Calculated properties

Task: estimate the PET-OMat-S (machine-learned potential) result for ordered Sc0.75In0.25N (C2/m) (+0.75% biaxial strain in the (001) plane).
Answer: V/N 12.0 Å³/atom

Task: estimate the GGA-PBE result for β-Sn3N4 (+1% uniaxial strain along [0001]).
Answer: ΔE vs. the undeformed cell 1.127 meV per atom and uniaxial stress σ (positive in tension) 2.053 GPa

Q: What does PBE+D3(BJ) give for HfTaSe2Te2 (Cm)?
A: The heat of formation is -0.76 eV per atom.

Task: estimate the GGA-PBEsol result for CaGa2 (P6/mmm).
Answer: V/N 21.4 Å³/atom

Task: estimate the GGA-PBEsol result for GaAlPN (Pmm2).
Answer: G_Hill 64.26 GPa, polycrystalline Young's modulus (Hill) 163.9 GPa, Voigt-Reuss-Hill Poisson ratio ν_VRH 0.275, empirically predicted hardness H_V 9.703 GPa, longitudinal sound speed in the polycrystalline material 7.284 km s⁻¹ and transverse acoustic velocity v_T in polycrystalline form 4.058 km s⁻¹

Task: estimate the r²SCAN+D3(BJ) result for TaPt2Te6 (C2/m) (at 1.5 GPa).
Answer: V/N 25.8 Å³/atom

Task: estimate the PBE+D4 result for ordered InTe0.6S0.4 (I4/mmm) (-1.5% uniaxial strain along [100]).
Answer: average DOS within approximately ±0.2 eV of the Fermi level 0.386 states/eV per atom

Task: estimate the DFT-LDA result for GaAl3P3As (R3m) (+2% uniaxial strain along [0001]).
Answer: m_e* 0.34 m0

When unstrained Ag2S (P21/c) is measured, the volume is 18.95 Å³/atom (diffraction).
Q: What does GGA-PBE give for Ag2S (Cmcm) (+2.4% biaxial strain in the (100) plane)?
A: The V/N is 21.7 Å³/atom.

Q: What does SevenNet-l3i5+D3(BJ) (machine-learned potential) give for CuInBr4 (C2/m) (at 1.5 GPa)?
A: The V/N is 25.1 Å³/atom.

In experiments on In0.5Ga0.5N (alloy, wurtzite, P63mc), the band gap is 1.75 eV (film, 295 K, optical absorption).
Task: estimate the TPSS result for ordered In0.5Ga0.5N (R3m) (remark: doubtful: the gap is so narrow that the bands may be crossed or inverted).
Answer: theoretical band-gap energy 0.03 eV

Q: What does GGA-PBEsol give for Au3Cu3Sn2 (Amm2) (+1.5% uniaxial strain along [100])?
A: The V/N is 16.5 Å³/atom.

Task: estimate the MACE-MPA-0 (machine-learned potential) result for Ba2PbSn3O9 (P4/mmm) (remark: without LO-TO splitting).
Answer: maximum zone-center phonon frequency (no LO-TO splitting) 668 1/cm

Task: estimate the GGA-PBE result for ordered SrS0.25Se0.75 (R-3m).
Answer: harmonic average of the effective mass of holes over crystal directions 0.464 m0

Task: estimate the SevenNet-0 (machine-learned potential) result for ordered Ga0.5Al0.5N (P3m1).
Answer: C44 89.29 GPa, Voigt-Reuss-Hill Poisson ratio ν_VRH 0.282, empirically predicted hardness H_V 14.67 GPa, longitudinal sound speed in the polycrystalline material 8.304 km s⁻¹, transverse acoustic velocity v_T in polycrystalline form 4.576 km s⁻¹ and Debye temperature from elastic constants 679.4 K

Task: estimate the PET-OMAD-S (machine-learned potential) result for Pb5SnS4Se2 (C2/m) (remark: without LO-TO splitting).
Answer: maximum zone-center phonon frequency (no LO-TO splitting) 203 1/cm

Q: What does HSE06 hybrid DFT give for TlBiTeSe (C2/m)?
A: The theoretical minimum direct band gap is 0.701 eV.

Q: What does GGA-PBEsol give for BaTe3 (P-421m)?
A: The theoretical band-gap energy is 0.69 eV.

Task: estimate the GGA-PBE result for AuCu2Sn3 (P-3m1).
Answer: average DOS within approximately ±0.4 eV of the Fermi level 0.349 states/eV per atom

Q: What does r2SCAN meta-GGA give for ordered Mg0.2Zn0.8O (C2/m) (+1.5% uniaxial strain along [001])?
A: The V/N is 9.7 Å³/atom.

Q: What does GGA-PBEsol give for Sr2HfTiO6 (P4/mmm) (at 10 GPa)?
A: The lattice constant a is 3.948 Å, the lattice parameter c is 7.831 Å, the volumetric mass density is 6.769 g/cm³, the nearest-neighbor distance averaged over all atoms is 2.096 Å, the shortest bond length from Ti to its first coordination sphere is 1.884 Å and the maximum first-shell Ti–neighbour separation r_max is 1.974 Å.

Task: estimate the AM05 result for Pt2VPdGe2Si2 (Pm).
Answer: net spin moment 0.07 μB per atom

Q: What does GGA-PBE give for Ti2Cd (I4/mmm) (on the lattice of Hf2Cd)?
A: The average Fermi velocity is 2.251 10⁵ m/s.

Task: estimate the CHGNet 0.3.0 (machine-learned potential) result for dhcp Al (P63/mmc) (remark: without LO-TO splitting).
Answer: maximum zone-center phonon frequency (no LO-TO splitting) 201 1/cm